Calculated properties

According to r²SCAN, CoNiBeSi [P42/mmc] has a highest magnetic moment on any atom of 0.89 μB, a magnetic polarization J of 0.31 T, a magnitude of the spin polarization at the Fermi level of 35 % and an energetic preference for ferromagnetism over the lowest-lying alternative ordering of 34 meV per magnetic atom.

According to r2SCAN+rVV10, antiperovskite Ca3SnN has a highest magnetic moment on any atom of 0.20 μB, a magnetic polarization J of 0.04 T, a magnitude of the spin polarization at the Fermi level of 34 % and an energetic preference for ferromagnetism over the lowest-lying alternative ordering of 7 meV per magnetic atom.

According to r²SCAN, Co2NiBeB2 [Cmcm] has a highest magnetic moment on any atom of 0.73 μB, a magnetic polarization J of 0.00 T and a magnitude of the spin polarization at the Fermi level of 0.0 %.

At the r2SCAN+rVV10 level, V4SiSb2 [I4/mcm] shows a highest magnetic moment on any atom of 1.42 μB, a magnetic polarization J of 0.00 T, a magnitude of the spin polarization at the Fermi level of 0.0 % and an energetic preference for ferromagnetism over the lowest-lying alternative ordering of -75 meV per magnetic atom.

At the r²SCAN level, TiFeCoAl [P4/nmm] (remark: the magnetic order is undecided) shows a highest magnetic moment on any atom of 0.13 μB, a magnetic polarization J of 0.00 T, a magnitude of the spin polarization at the Fermi level of 52 % and an energetic preference for ferromagnetism over the lowest-lying alternative ordering of 0.0 meV per magnetic atom.

At the r2SCAN+rVV10 level, CoSeBr [Pmmn] (remark: the magnetic order is undecided) shows a highest magnetic moment on any atom of 0.08 μB, a magnetic polarization J of 0.00 T, a magnitude of the spin polarization at the Fermi level of 56 % and an energetic preference for ferromagnetism over the lowest-lying alternative ordering of 0.0 meV per magnetic atom.

According to r²SCAN, SrRh2Bi2 [I4/mmm] (remark: the magnetic order is undecided) has a highest magnetic moment on any atom of 0.40 μB, a magnetic polarization J of 0.09 T, a magnitude of the spin polarization at the Fermi level of 4 % and an energetic preference for ferromagnetism over the lowest-lying alternative ordering of 1 meV per magnetic atom.

When SrMnGe (P4/nmm) is measured, the ordered moment is 3.29 μB (powder, for Mn, neutron diffraction). At the r2SCAN+rVV10 level, SrMnGe [P4/nmm] shows a highest magnetic moment on any atom of 4.00 μB, a magnetic polarization J of 0.00 T and an energetic preference for ferromagnetism over the lowest-lying alternative ordering of -288 meV per magnetic atom.

According to r²SCAN, Sr2LaNi [P-3m1] has a highest magnetic moment on any atom of 0.10 μB and a magnetic polarization J of 0.05 T.

At the r2SCAN+rVV10 level, Lu2HBr2 [R-3m] shows a highest magnetic moment on any atom of 0.08 μB, a magnetic polarization J of 0.07 T, a magnitude of the spin polarization at the Fermi level of 90 % and an energetic preference for ferromagnetism over the lowest-lying alternative ordering of 42 meV per magnetic atom.

According to r2SCAN+U, CdNiO2 [R-3m] has a highest magnetic moment on any atom of 1.70 μB, a magnetic polarization J of 0.00 T and an energetic preference for ferromagnetism over the lowest-lying alternative ordering of -5 meV per magnetic atom.

At the r²SCAN level, SrY5As4 [R-3m] (remark: the magnetic order is undecided) shows a highest magnetic moment on any atom of 0.32 μB, a magnetic polarization J of 0.01 T, a magnitude of the spin polarization at the Fermi level of 16 % and an energetic preference for ferromagnetism over the lowest-lying alternative ordering of 0.0 meV per magnetic atom.

According to r²SCAN, Mn2Be [I4/mcm] has a highest magnetic moment on any atom of 3.24 μB, a magnetic polarization J of 0.00 T, a magnitude of the spin polarization at the Fermi level of 0.0 % and an energetic preference for ferromagnetism over the lowest-lying alternative ordering of -201.3 meV per magnetic atom.

At the r²SCAN level, TiTcAl6 [Cmmm] shows a highest magnetic moment on any atom of 0.31 μB, a magnetic polarization J of 0.04 T, a magnitude of the spin polarization at the Fermi level of 16 % and an energetic preference for ferromagnetism over the lowest-lying alternative ordering of 4.2 meV per magnetic atom.

According to r²SCAN, TiNb2 [Cmcm] has a highest magnetic moment on any atom of 0.54 μB, a magnetic polarization J of 0.15 T, a magnitude of the spin polarization at the Fermi level of 6 % and an energetic preference for ferromagnetism over the lowest-lying alternative ordering of 5.2 meV per magnetic atom.

When CoAs2O6 (P-31m) is measured, the ordered moment is 2.66 μB (for Co, low-temperature neutron powder diffraction). At the r2SCAN+U level, CoAs2O6 [P-31m] shows a highest magnetic moment on any atom of 2.67 μB, a magnetic polarization J of 0.00 T and an energetic preference for ferromagnetism over the lowest-lying alternative ordering of -7 meV per magnetic atom.